When Al2 Fe1 La3 O9 in P4/mmm, tetragonal (+2% uniaxial strain along [001]) is calculated with LDA, the theoretical E_gap is 0.0 eV.
When Fe in Im-3m, cubic (-1.6% biaxial strain in the (001) plane) is calculated with PBE, the theoretical E_gap is 0.0 eV. Experiment gives unstrained Fe (Im-3m) a band gap of 0 eV (a metal, no gap).